DFT results

| Compound | Symmetry | Case | Method | Remark | Formation enthalpy [eV per atom] | lab value |
|---|---|---|---|---|---|---|
| WC-type CRu | - | - | MACE-MPA-0 (machine-learned potential) | doubtful: it relaxed to a cell whose proportions differ from the given one's by over 8% | 0.51 | - |
| IrNbSi | F4̄3m | - | GGA-PBEsol | - | -0.74 | - |
| Cu₂Pd₃Sb | Cmmm | - | vdW-DF2 | doubtful: it includes the strain energy of another functional's geometry | 0.03 | - |
| Ag₂Cd₂CsRbSe₄ | P4̄m2 | (1,1) superlattice | r²SCAN | - | -0.83 | - |
| CoRu | Pmma | - | LDA | doubtful: it includes the strain energy of another functional's geometry | 0.05 | - |
| BaPb₄Sr | P2₁/m | (2,2) superlattice | MS2 | doubtful: it includes the strain energy of another functional's geometry | -0.47 | - |
| γ-CMo | - | - | RPA@r2SCAN | - | -0.18 | formation enthalpy -8.4 kJ/mol (simple hexagonal, 298 K) |
| Ge₄HfNi₂Zr | P4mm | - | r²SCAN | - | -0.55 | - |
| Sr4CaCdN2Bi2 | P4/mmm | 1 + 1 superlattice | SCAN | doubtful: it includes the strain energy of another functional's geometry | -0.92 | - |
| CaGe₄Ni₂Sn₂Sr | Amm2 | (1,1) superlattice | GGA-PBEsol | - | -0.46 | - |
| CHf₂Mg | R3̄m | - | RPA@r2SCAN | - | -0.51 | - |
| TaSi | Pnma | - | MACE-MPA-0 (machine-learned potential) | - | -0.44 | - |
| IrMgZn | Amm2 | - | r²SCAN | doubtful: it includes the strain energy of another functional's geometry | -0.37 | - |
| scheelite-type O₄TaY | - | - | GGA-PBEsol | - | -3.35 | O4TaY (M' monoclinic, P2/c): formation enthalpy -2067 kJ/mol (powder, 298 K, oxide melt solution calorimetry with literature oxide enthalpies) |
| CGa₂NZr₆ | C2/m | (1,1) superlattice | HSE | doubtful: it includes the strain energy of another functional's geometry | -1.00 | - |
| BiCs₂PdSb | Amm2 | (1,1) superlattice | SevenNet-0+D3(BJ) (machine-learned potential) | - | -0.42 | - |
| W8CoNi | P4/m | 1 + 1 superlattice | r²SCAN | doubtful: it includes the strain energy of another functional's geometry | 0.22 | - |
| AlGaNi₂Sn | P2/c | (2,2) superlattice | GGA-PBEsol | - | -0.39 | - |
| C₂CdN₄Zn | R3̄m | (1,1) superlattice | PET-MAD-S 1.6 (machine-learned potential) | - | -0.10 | - |
| hexagonal NV₂ | - | - | LDA | - | -1.29 | formation enthalpy -264.5 kJ/mol (298 K) |
| 2H-AgGaO₂ | - | - | LDA | doubtful: it includes the strain energy of another functional's geometry | -1.50 | - |
| Cr₂Rh | Fd3̄m | - | RPA@r2SCAN | - | 0.01 | - |
| As₂Au₂BaSr | P6̄m2 | (2,2) superlattice | r²SCAN | - | -1.08 | - |
| Zr4CoIr | I422 | - | GGA-PBEsol | - | -0.46 | - |